Simulation summary

Ge2TeSe (Pmc21); B3PW91; theoretical smallest direct gap 1.225 eV
Rb2NaCo3F12 (C2/m); PBE+U; lattice constant a 12.44 Å; lattice constant b 7.496 Å; lattice constant c 7.265 Å; β of the conventional cell 122.8 °
monoclinic ordered Hf0.5Zr0.5Cl4 (P2), biaxial ε_∥ = -0.75%, (001) plane; PBE+D3(BJ); energy relative to the unstrained cell 0.549 meV/atom; mean in-plane stress, positive in tension -0.275 GPa
WTiMo2Se8 (Pm); rev-vdW-DF2; formation energy -0.63 eV/atom
orthorhombic W2F5 (Imma); GGA-PBEsol (remark: doubtful: it includes the strain energy of another functional's geometry); formation energy -1.29 eV/atom
tetragonal Hf2ZrC3 (I4/mmm); GGA-PBE; density of states within about 0.2 eV of the Fermi level 0.137 states/eV per atom
trigonal TaNbC (P3m1); PET-OMAD-S (machine-learned potential); lowest optical phonon at the zone centre (negative if imaginary) 138.8 cm⁻¹
C40 NbSi2 (P6222); GGA-PBEsol; volume 14.4 Å³/atom; vs measured: volume 14.60 Å³/atom (diffraction)
hexagonal ordered Ge1.5Si1.5N4 (P-6), biaxial ε_∥ = -3%, (0001) plane; LAK; hole mass (harmonic mean over directions) 1.320 m_e
orthorhombic HfTaSi (Pnma); GGA-PBEsol; lattice constant a 6.915 Å; lattice constant b 3.571 Å; lattice constant c 8.363 Å; density 12.46 g/cm³; mean distance to the nearest neighbour 2.628 Å
rutile manganese dioxide; GGA-PBEsol (remark: not the ground state); density 5.242 g/cm³; mean distance to the nearest neighbour 1.871 Å; lattice constant a 4.400 Å; lattice constant c 2.845 Å; mean distance from the Mn site to its 6 nearest neighbours 1.879 Å; vs measured: density 5.026 g/cm³ (rutile), a = 4.398 Å (rutile (β), 298 K)
rhombohedral TiCu (R-3m); EAM (force field) (remark: doubtful: it relaxed to a cell whose proportions differ from the given one's by over 8%); shear modulus (Hill average) 29.03 GPa; Young's modulus (Hill average) 78.66 GPa; elastic constant C11 159.9 GPa; elastic constant C12 71.08 GPa; elastic constant C13 51.71 GPa; elastic constant C33 147.3 GPa; vs measured: TiCu (amorphous): Young's modulus 96.7 GPa (293 K)
trigonal Ge2Ga2Te5 (P-3m1), biaxial ε_∥ = +2.4%, (0001) plane; rev-vdW-DF2 (remark: doubtful); density of states within about 0.2 eV of the Fermi level 0.420 states/eV per atom; energy relative to the unstrained cell 7.268 meV/atom
ScGaN2 (P-4m2), +3% uniaxial strain along [100]; GGA-PBEsol; volume 12.9 Å³/atom
HfWO5 (Pmn21), -1% biaxial strain in the (010) plane; RPBE; mean electron effective mass 0.81 m_e
monoclinic As2Sb2SeTe5 (Pm), biaxial ε_∥ = -0.5%, (001) plane; SevenNet-0+D3(BJ) (machine-learned potential); volume 28.4 Å³/atom